Calculated properties

| Formula | Space group | Case | Theory | Mean atomic volume [Å^3/atom] | measured |
|---|---|---|---|---|---|
| CaPb4Se5 | I4/m | - | PET-OMat-S (machine-learned potential) | 29.4 | - |
| HfIr4Al3 | P4/mmm | - | PET-OMat-S (machine-learned potential) | 14.8 | - |
| VCo | Pm-3m | - | MS-B86bl | 12.1 | - |
| Ti2W3C2N3 | P3m1 | - | PBEsol | 10.0 | - |
| CaHfIrAl | F-43m | - | LDA | 17.1 | - |
| ordered Mg2Ta0.5Nb0.5N3 | Cm | at 10 GPa | r2SCAN | 11.6 | - |
| TiTaCo2Si2 | Amm2 | -2.4% biaxial strain in the (010) plane | rev-vdW-DF2 | 13.0 | - |
| WPtNi2 | I-4m2 | - | SG4 | 12.7 | - |
| Sc3AlPb | Pm-3m | - | PBEsol | 25.9 | - |
| half-Heusler VFeSb | - | +1.5% uniaxial strain along [001] | WC | 15.8 | - |
| lead metatantalate (PbTa2O6) | C2/m | - | LDA+U | 14.3 | - |
| B1 magnesium oxide | - | - | LDA | 9.0 | volume 9.33 Å³/atom (diffraction) |